Calculated properties

* ZrS (P4/nmm), [100]–[001] shear strain: +6.75%: PBEsol density of states N(E) averaged over approximately EF ± 0.2 eV 0.645 states/eV per atom, free-carrier plasma energy averaged over all directions 6.107 eV, ⟨ρλ⟩ (orientational average) 8.611 10⁻¹⁶ Ω m², E_strained − E_unstrained 8.523 meV atom⁻¹, τ_shear 2.455 GPa
* TiRu₂Al (P4/mmm): PBEsol density of states N(E) averaged over approximately EF ± 0.2 eV 0.603 states/eV per atom, average Fermi velocity 4.254 10⁵ m/s, free-carrier plasma energy averaged over all directions 5.272 eV, ħω_p,ab 4.717 eV, ħω_p,c 6.234 eV, ⟨ρλ⟩ (orientational average) 9.478 10⁻¹⁶ Ω m²
* MoSi2-type HfPd₂: LDA density of states N(E) averaged over approximately EF ± 0.2 eV 0.601 states/eV per atom, average Fermi velocity 4.418 10⁵ m/s
* Tc (Fm-3m): rVV10 density of states N(E) averaged over approximately EF ± 0.2 eV 1.163 states/eV per atom, average Fermi velocity 6.501 10⁵ m/s, Hill-averaged shear modulus GH 131.3 GPa, modulus of elasticity (Hill average) 341.4 GPa, second-order elastic constant C11 412.7 GPa, second-order elastic constant C12 221.7 GPa [lab value: Tc (hcp, P63/mmc): shear modulus 124 GPa (polycrystal, 78 K), Young's modulus 322 GPa (polycrystal, 298 K)]
* tetragonal LaC₂, -1% strain applied along the [110] axis: RPBE density of states N(E) averaged over approximately EF ± 0.2 eV 0.341 states/eV per atom, average Fermi velocity 7.052 10⁵ m/s
* AlB2-type YB₂: r2SCAN density of states N(E) averaged over approximately EF ± 0.2 eV 0.286 states/eV per atom, average Fermi velocity 6.496 10⁵ m/s
* CsCl-type YCu, using the YAg cell parameters: r2SCAN density of states N(E) averaged over approximately EF ± 0.2 eV 0.619 states/eV per atom, average Fermi velocity 5.764 10⁵ m/s
* Ti₂MoCN₂ (P3m1), using the Ti₂HfCN₂ cell parameters: WC density of states N(E) averaged over approximately EF ± 0.2 eV 0.516 states/eV per atom
* alpha-Ti, 10 GPa: LDA density of states N(E) averaged over approximately EF ± 0.2 eV 0.993 states/eV per atom, average Fermi velocity 2.710 10⁵ m/s
* CSi₂ (I-4m2): r2SCAN density of states N(E) averaged over approximately EF ± 0.2 eV 0.196 states/eV per atom
* LaRuGa (P4/nmm), using the LaRuSi cell parameters: r2SCAN density of states N(E) averaged over approximately EF ± 0.2 eV 0.733 states/eV per atom, free-carrier plasma energy averaged over all directions 2.763 eV, ħω_p,ab 2.931 eV, ħω_p,c 2.392 eV, ⟨ρλ⟩ (orientational average) 20.62 10⁻¹⁶ Ω m², ρλ perpendicular to the c-axis 18.26 10⁻¹⁶ Ω m²
* TaTi₂C₃ (P-3m1): r2SCAN density of states N(E) averaged over approximately EF ± 0.2 eV 0.240 states/eV per atom, free-carrier plasma energy averaged over all directions 5.438 eV, ħω_p,ab 5.335 eV, ħω_p,c 5.638 eV, ⟨ρλ⟩ (orientational average) 11.82 10⁻¹⁶ Ω m², ρλ perpendicular to the c-axis 12.30 10⁻¹⁶ Ω m²
* MoSi3C4 (P3m1): PBEsol density of states N(E) averaged over approximately EF ± 0.2 eV 0.170 states/eV per atom, Hill-averaged shear modulus GH 142.4 GPa, modulus of elasticity (Hill average) 352.7 GPa, second-order elastic constant C11 444.0 GPa, second-order elastic constant C12 135.8 GPa, second-order elastic constant C13 88.00 GPa
* AgAl₄ (I4/m), using the CuAl₄ cell parameters: PBE+SOC density of states N(E) averaged over approximately EF ± 0.2 eV 0.339 states/eV per atom
* IrO₂ (P4₂/mnm): LDA density of states N(E) averaged over approximately EF ± 0.2 eV 0.474 states/eV per atom
* BaAlGe (P-6m2): PBE density of states N(E) averaged over approximately EF ± 0.2 eV 0.539 states/eV per atom, average Fermi velocity 4.643 10⁵ m/s
* shandite-type Ni₃Sn₂S₂ (R-3m), biaxially strained by +1.5% in the (0001) plane: r2SCAN density of states N(E) averaged over approximately EF ± 0.2 eV 0.427 states/eV per atom, E_strained − E_unstrained 2.907 meV atom⁻¹, mean biaxial stress (tension positive) 1.862 GPa
* rock-salt TaC, biaxially strained by +0.8% in the (001) plane: LDA density of states N(E) averaged over approximately EF ± 0.2 eV 0.317 states/eV per atom, average Fermi velocity 9.506 10⁵ m/s, free-carrier plasma energy averaged over all directions 8.249 eV, ħω_p,ab 8.248 eV, ħω_p,c 8.252 eV, ⟨ρλ⟩ (orientational average) 6.946 10⁻¹⁶ Ω m² [lab value: unstrained TaC (Fm-3m): plasma energy 7.9 eV (fit to optical phase data)]
* hcp Mg: revPBE density of states N(E) averaged over approximately EF ± 0.2 eV 0.436 states/eV per atom
* WGeSi (I4mm): r2SCAN density of states N(E) averaged over approximately EF ± 0.2 eV 0.102 states/eV per atom
* silver subfluoride (Ag₂F) (P-3m1), +1% strain applied along the [1-100] axis: PBE+D3(BJ) density of states N(E) averaged over approximately EF ± 0.2 eV 0.121 states/eV per atom
* NbVSi (P3m1): PBEsol density of states N(E) averaged over approximately EF ± 0.2 eV 0.646 states/eV per atom, average Fermi velocity 4.208 10⁵ m/s, second-order elastic constant C11 180.8 GPa, second-order elastic constant C12 130.2 GPa, second-order elastic constant C13 153.0 GPa, second-order elastic constant C33 232.4 GPa
* PtAl₂ (P-3m1): r2SCAN density of states N(E) averaged over approximately EF ± 0.2 eV 0.322 states/eV per atom, average Fermi velocity 7.566 10⁵ m/s, free-carrier plasma energy averaged over all directions 6.620 eV, ħω_p,ab 6.306 eV, ħω_p,c 7.206 eV, ⟨ρλ⟩ (orientational average) 10.73 10⁻¹⁶ Ω m²
* ZrTaC₂ (P4/mmm): r2SCAN density of states N(E) averaged over approximately EF ± 0.2 eV 0.268 states/eV per atom, average Fermi velocity 7.953 10⁵ m/s, Hill-averaged shear modulus GH 211.0 GPa, modulus of elasticity (Hill average) 506.9 GPa, second-order elastic constant C11 542.9 GPa, second-order elastic constant C12 175.1 GPa